Compound; Symmetry; Case; Theory; Remark; Result; expt.
tetragonal AlGa2As3; P-4m2; biaxially strained by +4.5% in the (110) plane; GGA-PBEsol; -; direction-averaged in-plane stress σ_ip (positive for tension) 4.270 GPa; -
rhombohedral Al2ScTiO6; R3; -; revPBE; -; "DOS within ~0.2 eV of E_F 0.472 states/eV per atom; spin polarization near the Fermi level 99.99 %; highest spin magnetic moment among all atomic sites 0.859 μ_B"; -
WC-type ZrS; -; -; MACE-MPA-0 (machine-learned potential); without LO-TO splitting; maximum zone-center phonon frequency (no LO-TO splitting) 289 1/cm; -
Nb2Mo4IrPt; Pm; +1.6% uniaxial strain along [010]; LDA; -; "lattice constant a 4.960 Å; cell length b 5.045 Å; c lattice constant 4.971 Å; mass density 12.78 g cm⁻³; avg. NN distance r_NN 2.540 Å; shortest Pt nearest-neighbour distance 2.762 Å"; -
TiHfSe4; -; two-dimensional (2D) nanosheet, uniaxial strain of +2% parallel to the shortest primitive vector; r²SCAN; -; valence band maximum below the vacuum level 5.6 eV; -
monoclinic In2SeS; Cm; -; PET-OMat-S+D3(BJ) (machine-learned potential); -; E_f -0.5 eV/atom; -
tetragonal Al2GaInP4; P-42m; uniaxial [001] strain of -1.2%; GGA-PBE; -; "strain energy per atom 0.766 meV per atom; axial stress under uniaxial loading (tensile positive) -0.887 GPa"; -
orthorhombic Ti4HfN5; Immm; -; GGA-PBEsol; -; atomic volume 10 Å3/atom; -
orthorhombic BeBrCl; Ima2; uniaxial [001] strain of +1%; r2SCAN+D3(BJ); doubtful; harmonic mean of the directional hole effective masses 3.330 m_0; -
LaCuS2; P21/c; at 8 GPa; GGA-PBEsol; -; "first-shell S bond distance (max.) 2.432 Å; volume change -8.501 %"; -
rhombohedral AlB3N4; R3m; external pressure of 4.5 GPa; GGA-PBE; -; electron effective mass m* 0.46 m_0; -
tetragonal Sn2Co3Mn3; P4mm; -; GGA-PBE; not the ground state; magnetic moment per atom 1.3 μ_B/atom; -
Hf2Ag; I4/mmm; -; r²SCAN; without LO-TO splitting; maximum zone-center phonon frequency (no LO-TO splitting) 160 1/cm; -
kesterite-type SnZnCu2S4; -; uniaxial [100] strain of +4.5%; GGA-PBE; -; "strain energy per atom 6.378 meV per atom; axial stress under uniaxial loading (tensile positive) 2.347 GPa"; -
monoclinic GaIn2SbAs2; Cm; -; PET-OMat-S (machine-learned potential); -; wavenumber of the lowest-lying optical phonon at the Brillouin zone centre (negative if imaginary) 46.25 1/cm; -
hexagonal YLa; P-6m2; -; SCAN; -; "DOS within ~0.2 eV of E_F 1.917 states/eV per atom; ⟨v_F⟩ 2.633 10⁵ m/s"; -
GeTeO4; Cmmm; -; GGA-PBEsol; -; atomic volume 12 Å3/atom; -
monoclinic AsGa2AlN4; Pm; -; GGA-PBEsol; -; atomic volume 12 Å3/atom; -
monoclinic Ni3PdGe2Si2; Pm; uniaxial [100] strain of -2%; GGA-PBE; -; "first-shell Ni bond distance (max.) 2.851 Å; average lateral strain 0.688 %"; -
cubic SnNaSc; F-43m; -; PET-MAD-S 1.6 (machine-learned potential); -; wavenumber of the lowest-lying optical phonon at the Brillouin zone centre (negative if imaginary) 109.7 1/cm; -
cubic SrVO3; Pm-3m; spins ferromagnetic; LDA (VWN); doubtful; magnetic moment per atom 0.0 μ_B/atom; -
hexagonal PdBi; P63/mmc; -; GGA-PBE; -; "DOS within ~0.2 eV of E_F 0.488 states/eV per atom; ⟨v_F⟩ 8.527 10⁵ m/s; structural energy difference relative to the Cmc21 form -9.97 meV per atom"; -
trigonal Mo3Hf3C2N4; P-3m1; external pressure of 5 GPa; GGA-PBEsol; -; DOS within ~0.4 eV of E_F 0.444 states/eV per atom; -
monoclinic Zn4CdMg3O8; Pm; shear strain of +4.5% between the [001] and [010] directions; GGA-PBE; -; "avg. NN distance r_NN 2.002 Å; shortest O nearest-neighbour distance 1.956 Å; first-shell O bond distance (max.) 2.222 Å"; -
orthorhombic InSc3N4; Cmmm; -; PET-MAD-S 1.6 (machine-learned potential); -; E_f -1.6 eV/atom; -
cubic Li6NBr3; Fm-3m; external pressure of 4 GPa; GGA-PBEsol; -; atomic volume 16 Å3/atom; Li6NBr3 (Fm-3m) at ambient pressure: volume = 17.59 Å³/atom (diffraction)
Co3Pt3Ni2; R3m; -; GGA-PBE; -; E_f 0.0 eV/atom; -
tetragonal Lu2CH2; I-4m2; constrained to the Y2CH2 lattice; r²SCAN; -; harmonic mean of the directional hole effective masses 0.552 m_0; -
demicheleite-(Cl) (BiSCl); -; uniaxial [001] strain of +3%; HSE06@PBE; -; calculated E_gap 2.5 eV; unstrained BiSCl (Pnma): band gap = 1.9 eV (powder)
orthorhombic Ga4AsSb3; Amm2; uniaxial [010] strain of +0.5%; SevenNet-0+D3(BJ) (machine-learned potential); -; "strain energy per atom 0.087 meV per atom; axial stress under uniaxial loading (tensile positive) 0.218 GPa"; -
trigonal Nb3WS7Se; P3m1; biaxially strained by -0.5% in the (0001) plane; PBE+D3(BJ); -; atomic volume 19 Å3/atom; -
trigonal Zn5Mg3O8; P3m1; shear strain of +3% between the [11-20] and [0001] directions; GGA-PBE; -; harmonic mean of the directional hole effective masses 0.907 m_0; -